First-principles data

hexagonal NbS (P-6m2), (11-20) slab, 9.8 Å film
functional: DFT-r2SCAN
work function φ: 4.12 eV

zinc-blende GaN
functional: DFT-PBEsol
volume: 11.4 Å³/atom
observed: GaN (P63mc): volume = 11.52 Å³/atom (diffraction)

monoclinic In2GaSb2As (Cm), (010) slab, 9.0 Å film
functional: DFT-PBE
valence band maximum below the vacuum level: 4.70 eV

Al2TeSe (R3m), sheet, 1 layer
functional: DFT (LDA)
remark: doubtful
conduction band minimum below the vacuum level: 3.91 eV

tetragonal Ta2CP (P4/mmm)
functional: PET-OMat-S (machine-learned potential)
enthalpy of mixing ΔH_mix from the Fm-3m end members TaC and TaP: 329.2 meV per atom

orthorhombic La2AuCuSe4 (Pma2)
functional: r2SCAN+D4
remark: doubtful: it includes the strain energy of another functional's geometry
enthalpy of formation: -1.51 eV atom⁻¹

ZnTlGaO4 (R3m)
functional: DFT-PBE
unit-cell parameter a: 3.433 Å
c: 26.33 Å

InTe (P63/mmc), sheet, 1 layer
functional: HSE06@PBE
theoretical VBM–CBM gap: 2.18 eV
observed: InTe (P63/mmc): band gap = 1.8 eV (film, 2 layers, scanning tunnelling spectroscopy)

rhombohedral ScGeSbTe4 (R3m)
functional: rSCAN
remark: doubtful: it includes the strain energy of another functional's geometry
enthalpy of formation: -0.33 eV atom⁻¹

WP, (100) slab, about 9 Å thick, with Sb for the outermost P
functional: DFT-PBE
average nearest-neighbour interatomic distance: 2.530 Å
distance between the outermost atomic planes: 9.028 Å
distance from a substituted site to the nearest host atom in the film: 2.923 Å

rhombohedral LiSbTiSnO6 (R3)
functional: DFT-PBE
ρ_calc: 5.345 g/cm³
average nearest-neighbour interatomic distance: 2.029 Å
unit-cell parameter a: 5.483 Å
c: 14.01 Å
Sn–neighbour distance averaged over the 6 closest atoms: 2.103 Å
Ti–neighbour distance averaged over the 6 closest atoms: 1.996 Å

hexagonal LaCrGe3 (P6_3/mmc)
functional: DFT-PBE
mean density of states in a window of roughly ±0.4 eV centred on E_F: 0.399 states/eV per atom
spin polarisation of the electronic states near the Fermi level: -16.90 %
maximum atom-resolved spin moment: 1.466 Bohr magnetons
observed: ordered moment = 1.25 μB (hexagonal BaNiO3-type, for Cr)

zinc-blende CdS (F-43m), (110) surface, 10.5 Å film
functional: DFT (LDA)
conduction band minimum below the vacuum level: 4.79 eV
observed: CdS (P63mc): electron affinity = 4.5 eV (n-type)

monoclinic TiNbAl6 (C2/m), indium-on-aluminum substitution (next to 8 Al, 1 Nb and 3 Ti), 1 in 18
functional: PW91
remark: doubtful: it includes the strain energy of another functional's geometry
energy of substitution: 0.84 eV

orthorhombic Sc2ZrAs2Se2 (Pmmm), sulfur-on-selenium substitution (next to 2 Sc and 2 Zr), 1 in 8
functional: DFT-PBE
mean density of states in a window of roughly ±0.4 eV centred on E_F: 0.387 states/eV per atom

trigonal YLuO3 (P3m1), (11-20) slab, 5.5 Å film
functional: HSE06@PBE
theoretical VBM–CBM gap: 3.73 eV